As measured, MgCuSb (F-43m) has a volume of 19.55 Å³/atom (diffraction). half-Heusler MgCuSb (space group F-43m) was studied in PBEsol, where its cell volume per atom equals 19.5 Å3/atom.